Simulation summary

Compound; Symmetry; Case; expt.; Functional; Average volume per atom [A^3/atom]
4H-tin disulfide; -; 8 GPa; -; MACE-MPA-0+D3(BJ) (machine-learned potential); 19.5
Cs₂AgLaCl₆; Fm-3m; -; -; DFT-LDA; 30.4
C₂H₈N₂; P2₁/c; -; volume 6.70 Å³/atom (296 K, diffraction); HSE06+D3; 7.0
Ta₂Re₄Mo; C2/m; -; -; optB86b-vdW; 15.7
Pd2Si; P-62m; +1% biaxial strain in the (10-10) plane; unstrained Pd2Si (P-62m): volume 13.94 Å³/atom (diffraction); r2SCAN+rVV10; 14.1
Ti₃C; Pnma; -; -; PET-OMat-S (machine-learned potential); 13.3
Ta₅W₃; P4/mmm; -1.6% uniaxial strain parallel to [001]; -; EAM (force field); 17.0
silver thioarsenate (Ag₃AsS₄); Pmn2₁; -; volume 22.33 Å³/atom (diffraction); GGA-PBEsol; 21.7
Zn₂PbS₃; P-3m1; -; -; GGA-PBEsol; 18.6
MgBe₃Se₄; P-43m; (001) biaxial strain, ε = -3%; -; HSE06 hybrid DFT; 18.6
Li2SiS2Se; Imm2; -; -; r2SCAN meta-GGA; 20.4
CaCdPH; P63mc; -; -; r2SCAN meta-GGA; 19.1